Simulation summary

- corundum-type V2O3(11-20), film 4.8 angstroms in thickness: r2SCAN+D3(BJ)-ATM net magnetic moment 0.8 μB per atom
- Ca2InBi5 [#139], neutral bismuth monovacancy (next to 8 Bi and 4 Ca), 32-atom simulation cell, with respect to the elemental phases: HSE06 (remark: doubtful: it includes the strain energy of another functional's geometry) formation energy 0.2 eV
- BeZn3Se4 [I-42m], (100) surface, 8.3 Å film: WC electron affinity 4.9 eV
- FeCuTi4Si4 [#8]: AM05 density of states within about 0.4 eV of the Fermi level 0.687 states/eV per atom
- BaMo3Te3 [#176]: HSE06 density of states within about 0.4 eV of the Fermi level 0.333 states/eV per atom, shear modulus (Hill average) 31.18 GPa, Young's modulus (Hill average) 77.68 GPa, elastic constant C11 68.18 GPa, elastic constant C12 31.11 GPa, elastic constant C13 28.15 GPa
- NaSbS2 [C2/m]: r2SCAN onset of strong absorption (10 per μm) 2.384 eV, reflectance at 589 nm 34.95 %, refractive index at 589 nm 3.837, extinction coefficient at 589 nm 0.445, refractive index at 193 nm 0.837, extinction coefficient at 193 nm 2.277
- Y3Sb2S [P-3m1]: PBEsol elastic constant C33 114.1 GPa, elastic constant C44 65.58 GPa, Poisson's ratio (Hill average) 0.253, longitudinal speed of sound in a polycrystal 4.768 km/s, transverse speed of sound in a polycrystal 2.742 km/s, elastic Debye temperature 307.1 K
- Rb2NaRhBr6, (10-10) film, ~13 Å thick, indexed on the ordered crystal's axes: sX-LDA computed smallest direct gap 3.138 eV
- TiTa3Mo4 [P4/mmm]: r2SCAN lattice constant a 4.534 Å, lattice constant c 6.389 Å
- Ga2Te5 [#2]: HSE06+D3 computed band gap 0.9 eV [expt.: Ga2Te5 (I4/m): smallest direct gap 1.36 eV (film, optical absorption corrected for scattering)]
- ordered NbMoS1.5Se2.5 [#156], tellurium substituting for selenium (site 2 of 5), 1 out of 15: r2SCAN+SOC density of states within about 0.4 eV of the Fermi level 0.416 states/eV per atom
- Ru, substitutional manganese atom, 1 out of 36: r2SCAN lattice constant a 2.697 Å, lattice constant c 4.260 Å, mean distance from the doped site to its 12 nearest neighbours 2.645 Å, change in volume per atom -0.557 %
- TiWMoAl [#216]: r2SCAN formation energy -0.2 eV per atom
- AlS [#12]: r2SCAN+D3(BJ) formation energy -1.0 eV per atom
- Ba3SiS2O3 [#160]: r2SCAN (remark: doubtful) mean electron effective mass 0.95 electron masses
- PtNi2Si3 [#160], tin substituting for silicon (site 1 of 3), 1 out of 12: LDA density of states within about 0.4 eV of the Fermi level 0.405 states/eV per atom